DFT results

formula, space group, system, theory, remark, result, measured
Hf3ZrBi2P2, P3m1, "Sc substituting for Zr, 1 in 4", r²SCAN, -, lattice constant a 3.844 Å; lattice parameter c 13.42 Å; avg. dopant–NN distance (3 neighbors) 2.611 Å; change in cell volume per atom 0.099 %, -
TaCoAl₅, P4/mmm, "neutral vacant Ta site, relative to the pure elements, supercell of 28 atoms", HSE, doubtful: it includes the strain energy of another functional's geometry, E_form -0.01 eV, -
Pb₂HgS₃, C2/m, "(010) facet, 14.8 Å thick film", HSE, -, average nearest-neighbor distance 2.570 Å; height difference between the highest and lowest nuclei in the film 12.25 Å; smallest interatomic separation 2.385 Å, -
SrBi₂HfSO₅, P1, -, AM05, doubtful: it includes the strain energy of another functional's geometry, ΔE_mix vs. R3 SrBi₂HfO₆ and R3 SrBi₂HfS₆ 7.959 meV/atom, -
HfNi₃Zn₂, P3̄m1, "(101̄0) facet, 10.8 Å thick film", r²SCAN, -, surface energy γ 2.05 J m⁻², -
Na₂Te₃Mo₃O₁₆, C2, "neutral vacant O site (site 6 of 8), calculated in a cell of 24 atoms", DD-RSH-CAM, doubtful, calculated widest gap in the density of states around EF 3.917 eV, undoped Na2Te3Mo3O16 (C2): band gap 2.95 eV
Ti5TaIn4, P4/mmm, -, r²SCAN, -, ΔEf -0.19 eV/atom, -
Y₄BiAs₂Se, P2/m, "neutral Y-on-Bi antisite, calculated in a cell of 32 atoms", HSE, -, DOS within ~0.4 eV of EF 0.424 states/eV per atom, -
Y₆Zn₃SiGe₂, C2/m, -, PET-OMat-S (machine-learned potential), -, volume 22.3 Å^3/atom, -
terlinguaite (Hg₂OCl), -, "neutral vacant Hg site (5-fold site), calculated in a cell of 32 atoms", HISS, -, calculated widest gap in the density of states around EF 2.309 eV; calculated energy gap between occupied and unoccupied states 2.309 eV, -
Mg₂Au₄AgZn, P4/mmm, "neutral N interstitial defect, relative to the pure elements, supercell of 32 atoms", GGA-PBEsol, doubtful, E_form 2.11 eV, -
TiZnGa, P6̄m2, -, HSE, doubtful: it includes the strain energy of another functional's geometry, ΔEf -0.35 eV/atom, -
In₄GaP₂As₃, P1, "neutral Ga-on-P antisite (next to 2 Ga and 2 In), calculated in a cell of 30 atoms", r²SCAN, -, mean radial shift ⟨Δr⟩ of the defect's first neighbours (negative if inward) 0.034 Å; greatest distance moved by any host atom 0.095 Å, -
In3Al2PSb4, Cm, "Si substituting for In (site 2 of 3), 1 in 9", optB88-vdW, -, calculated energy gap between occupied and unoccupied states 0.000 eV, -
Ru2Ni6SiGe3, Pm, -, r²SCAN, -, volume 12.1 Å^3/atom, -
Ba6Mg5Ag, Cmmm, -, r2SCAN+SOC, -, DOS within ~0.4 eV of EF 0.919 states/eV per atom, -
Ag3TeSe2SF, Cm, -, r²SCAN, -, volume 25.5 Å^3/atom, -
Ir₄Rh, I4/m, "(110) facet, 8.5 Å thick film", HSE, -, calculated electronic band gap 0.00 eV, -
Sc6SbS4, P21/m, "Bi substituting for Sb, 1 in 4", SevenNet-0 (machine-learned potential), -, substitution energy 0.50 eV, -
Ir₆CoNi, C2/m, "neutral Co-on-Ir antisite (next to 1 Co, 8 Ir and 3 Ni), calculated in a cell of 32 atoms", GGA-PBEsol, -, mean radial shift ⟨Δr⟩ of the defect's first neighbours (negative if inward) -0.026 Å; greatest distance moved by any host atom 0.036 Å, -
Ir₂Ni, I4/mmm, "(001) facet, 5.4 Å thick film", GGA-PBEsol, -, DOS within ~0.2 eV of EF 1.535 states/eV per atom, -
HgZn₂Te₃, I4̄m2, -, GGA-PBEsol, -, bulk modulus B 48 GPa, -
rock-salt GaTe, Fm-3m, "S substituting for Te, 1 in 27", r2SCAN+SOC, doubtful: it includes the strain energy of another functional's geometry, substitution energy -0.33 eV, -
Fe2PtPdNi2, P4/mmm, "(110) surface, 11.1 Å film", r2SCAN+rVV10, -, DOS within ~0.2 eV of EF 0.819 states/eV per atom; highest spin moment of any atom 3.345 μB, -
NiAg₂CuO₄, P2/m, "Fe dopant on a Ni site, substitution level 1/4", GGA-PBEsol, doubtful, DOS within ~0.4 eV of EF 0.525 states/eV per atom; spin polarisation in the vicinity of the Fermi level 1.19 %; net spin magnetic moment per cell 2.156 μB; highest spin moment of any atom 1.357 μB, -
NbW8, I4/mmm, "(100) surface, 14.3 Å film", r²SCAN, -, average nearest-neighbor distance 2.686 Å; height difference between the highest and lowest nuclei in the film 12.68 Å; smallest interatomic separation 2.533 Å, -
Zn₄SSe₃, P3m1, "(112̄0) facet, 7.9 Å thick film", PBEsol+D3(BJ), -, "calculated direct gap Eg,dir 2.490 eV", -
Nb₆Cu₇, R3̄m, "(101̄1) facet, 8.4 Å thick film", HSE, -, E_vac − EF 3.81 eV, -
dinickel silicide (Ni₂Si), Pmmn, -, rev-vdW-DF2, -, DOS within ~0.2 eV of EF 0.387 states/eV per atom, -
Cs2Li3I5, C2/m, "(010) surface, 9.3 Å film", HSE, -, "calculated direct gap Eg,dir 4.732 eV", -
Ti₃AsSe₃, P6₃/m, "(0001) facet, 7.0 Å thick film", HSE, doubtful: this k-mesh is coarse for a metal, conduction band minimum below the vacuum level 4.26 eV, -
HfTi3Pd2, P4mm, "(110) surface, 6.6 Å film", HSE, doubtful: it includes the strain energy of another functional's geometry, surface energy γ 2.05 J m⁻², -